DFT results

GaHf₂C (R3̄m) by WC → calculated energy band gap 0.0 eV
CdCaO₂ (P4/nmm), 4/4 superlattice by DFT-HSE06 → calculated energy band gap 1.9 eV [measured: Cd0.5Ca0.5O (alloy, Fm-3m): optical gap = 2.83 eV]
In₆AuAgLa₂ (P4mm), 2/2 superlattice by vdW-DF3-opt1 → calculated energy band gap 0.0 eV
Cr3Sn (P63/mmc) by DFT-r2SCAN → calculated energy band gap 0.0 eV
Mo2RhCo (P4/mmm) by DFT-HSE06 → calculated energy band gap 0.0 eV
ReMoB2 (P2/c), 2 + 2 superlattice by DFT-HSE06 → calculated energy band gap 0.0 eV
Hf₄Y₂C₃N₃ (P2/m), 1/1 superlattice by DFT-HSE06 → calculated energy band gap 0.0 eV
stannous oxide (SnO) (Pbcm) by GW (G0W0 from r²SCAN) → calculated energy band gap 2.4 eV [measured: SnO (P4/nmm): band gap = 0.7 eV (indirect, approximate)]
HfPd (P4/nmm) by DFT-HSE06 → calculated energy band gap 0.0 eV
RuNiNb₂ (P4/mmm), 1/1 superlattice by DFT-HSE06 → calculated energy band gap 0.0 eV
AlZnY₂ (P4/mmm) by PBEsol+SOC → calculated energy band gap 0.0 eV
Ni₆SrBa (R3̄m), 1/1 superlattice by MS-PBEl → calculated energy band gap 0.0 eV
Ni₂PtFe (I4̄m2) by DFT (LDA) → calculated energy band gap 0.0 eV
MnMgSe₂ (P4/mmm), 3/3 superlattice by DFT-r2SCAN (remark: not the ground state) → calculated energy band gap 0.2 eV
CsGeClBr₂ (P4mm) by DFT-PBEsol → calculated energy band gap 0.5 eV
davemaoite (monocalcium silicate) (Pm3̄m) by RS-DDH → calculated energy band gap 6.9 eV
AuNiZrSi₂ (I4̄m2) by rSCAN → calculated energy band gap 0.0 eV
Cd₃Y (Fm3̄m) by DFT-HSE06 → calculated energy band gap 0.0 eV
MgPb2SnSe4 (C2/m) by HSE12 → calculated energy band gap 0.9 eV
TlF (Cmcm) by DFT (LDA) → calculated energy band gap 1.5 eV
Na₂K₂PoTe (P4/nmm), 2/2 superlattice by sX-LDA → calculated energy band gap 1.6 eV
WMo (P4/nmm), 4/4 superlattice by TPSS → calculated energy band gap 0.0 eV
CdMnCs₂Br₆ (P6̄m2), 2/2 superlattice by r²SCAN+rVV10 (remark: not the ground state) → calculated energy band gap 2.7 eV
AlMgYLa (P4mm) by DFT-HSE06 → calculated energy band gap 0.0 eV
Sn₂Au₂Sr (P4/nmm) by SCAN → calculated energy band gap 0.0 eV
CaPb2Te3 (Immm) by M08-SO → calculated energy band gap 3.3 eV
Pd₄La₂Sb₂AsP (P4̄m2), 1/1 superlattice by DFT-HSE06 → calculated energy band gap 0.0 eV
CdFe₃ (Pm3̄n) by DFT-r2SCAN → calculated energy band gap 0.0 eV
Bi₂Eu₄O (I4/mmm) by DFT-HSE06 → calculated energy band gap 0.0 eV
CuCoLaSi₂ (P4/nmm) by DFT-r2SCAN → calculated energy band gap 0.0 eV
NiPtAu2Ag4 (Pm), 1 + 1 superlattice by PBEsol+DMFT → calculated energy band gap 0.0 eV
ReB (I4₁/amd) by AM05 → calculated energy band gap 0.0 eV